Simulation summary

At the GGA-PBEsol level, anti-rutile dititanium nitride shows a ρ$_{calc}$ of 5.048 g/cc, an average nearest-neighbor distance ⟨d$_{NN}$⟩ of 2.058 Å, a lattice parameter a of 4.903 Å, a c of 3.003 Å and a ⟨d$_{NN}$⟩ (Ti site, 3-fold coordination) of 2.059 Å. Measurements on Ti2N (P42/mnm) find a density of 4.91 g/cm³ (X-ray density) and a = 4.945, c = 3.034 Å (rutile). According to GGA-PBEsol, cuprite red copper oxide (under uniaxial strain of +3% in the [110] direction) (remark: without LO-TO splitting) has a highest Γ-point phonon frequency of 658 1/cm. Experiment gives unstrained Cu2O (cuprite, Pn-3m) a highest zone-centre phonon of 605 cm⁻¹ (single crystal, infrared reflectance with Kramers-Kronig transformation). According to SCAN+rVV10, L12 Mn3Ge (Pm-3m) (+2.4% uniaxial strain along [001], other dimensions held) has a mean density of states in a window of roughly ±0.2 eV centred on E$_F$ of 0.697 states/eV per atom, a mean magnitude of the group velocity on the Fermi surface of 2.290 10⁵ m/s, an electron spin polarization in an energy window around E$_F$ of -28.72 %, a maximum site-projected spin moment of 3.104 Bohr magnetons, an energy relative to the unstrained structure of 5.986 meV/atom and a uniaxial tensile stress (negative in compression) of 3.269 GPa. Measurements on unstrained Mn3Ge (Pm-3m) find an ordered moment of 0.87 μB (powder, for Mn, saturation magnetisation per Mn). According to PET-OMat-S (machine-learned potential), Pb3MgSnS5 (R3m) has an elastic stiffness c44 of 40.81 GPa, a ν$_H$ of 0.288, a polycrystalline P-wave velocity of 3.826 km/s, a speed of sound (shear waves, polycrystal) of 2.086 km/s and a Debye temperature from elastic wave velocities of 237.8 K. At the r2SCAN+D4 level, monoclinic Na$_2$LiAgAu$_2$C$_6$ (C2, monoclinic) (remark: doubtful: it includes the strain energy of another functional's geometry) shows an enthalpy of formation of 0.26 eV/atom. At the r²SCAN level, trigonal ordered CaHg$_{0.5}$Zn$_{1.5}$O$_3$ (P3m1, trigonal) shows an atomic volume of 14.5 Å3/atom. According to HSE, monoclinic Ba$_3$In$_2$As$_3$P (C2, monoclinic) (under an applied pressure of 1 GPa) has a maximum first-shell bond length around indium of 2.720 Å and a volumetric change of -2.358 %. According to LDA+SOC, hexagonal Sc$_2$Sn (P6$_3$/mmc, hexagonal) has a calculated band gap E$_g$ of 0.00 eV. At the LAK level, cubic Ti$_3$Rh (Pm$\bar{3}$n, cubic) shows an enthalpy of formation of -0.38 eV/atom. According to rev-vdW-DF2, hexagonal BaPtSn (P$\bar{6}$m2, hexagonal) has a mean density of states in a window of roughly ±0.4 eV centred on E$_F$ of 0.783 states/eV per atom. At the MACE-MPA-0 (machine-learned potential) level, hexagonal NbNiAs (P$\bar{6}$2m, hexagonal) (remark: without LO-TO splitting) shows a highest Γ-point phonon frequency of 240 1/cm. At the PET-OMat-S (machine-learned potential) level, tetragonal PtNi$_2$Co$_3$ (P4/mmm, tetragonal) (remark: without LO-TO splitting) shows a highest Γ-point phonon frequency of 253 1/cm. According to HSE, cubic Ti$_3$PtN (Pm$\bar{3}$m, cubic) has an incompressibility of 228 GPa. According to SG4, monoclinic CuAlSeTe (Cc, monoclinic) has an enthalpy of formation of -0.39 eV/atom. According to r²SCAN, cubic triiron tetraoxide (under an applied pressure of 5 GPa) has a mean density of states in a window of roughly ±0.4 eV centred on E$_F$ of 0.455 states/eV per atom and an electron spin polarization in an energy window around E$_F$ of -99.73 %. According to GFN1-xTB (tight binding), tetragonal Si$_7$C (P$\bar{4}$m2, tetragonal) ((001) biaxial strain, ε = -0.5%) has an atomic volume of 18.7 Å3/atom. According to GGA-PBEsol, orthorhombic NiAu$_2$CuSn$_2$ (Immm, orthorhombic) (under an applied pressure of 16 GPa) has an atomic volume of 15.6 Å3/atom. According to GGA-PBEsol, SrZnO2 (P3121) has an atomic volume of 15.0 Å3/atom. In the lab, SrZnO2 (Pnma) shows a volume of 13.90 Å³/atom (diffraction). At the PET-OMat-S (machine-learned potential) level, TiTaSi2 (Pmc21) shows a lowest q = 0 optical phonon frequency ν$_{opt}$ (minus sign if imaginary) of 115.5 1/cm. At the r²SCAN level, monoclinic ordered Hf$_{0.5}$Zr$_{0.5}$MoN$_2$ (P2/m, monoclinic) shows an enthalpy of formation of -1.03 eV/atom. According to HSE03, trigonal InSiTe$_3$ (P$\bar{3}$1m, trigonal) has a calculated minimum direct band gap of 1.160 eV. At the GGA-PBEsol level, tetragonal RbMg$_4$Sb$_3$ (P4/mmm, tetragonal) (under an applied pressure of 2 GPa) (remark: doubtful) shows a static dielectric constant ε$_0$ of 14.7. At the PET-OMAD-S (machine-learned potential) level, orthorhombic ordered Mg$_{0.75}$Zn$_{0.25}$O (Pmmm, orthorhombic) ((001) biaxial strain, ε = -2.4%) shows an orientation-averaged phonon thermal conductivity at 300 K of 20.93 W/(m K) and a lattice thermal conductivity (κ$_{xx}$ + κ$_{yy}$ + κ$_{zz}$)/3 at 300 K with one isotope per element of 21.86 W/(m K). According to GGA-PBEsol, V2Al (Cmcm) (remark: without LO-TO splitting) has a highest Γ-point phonon frequency of 390 1/cm.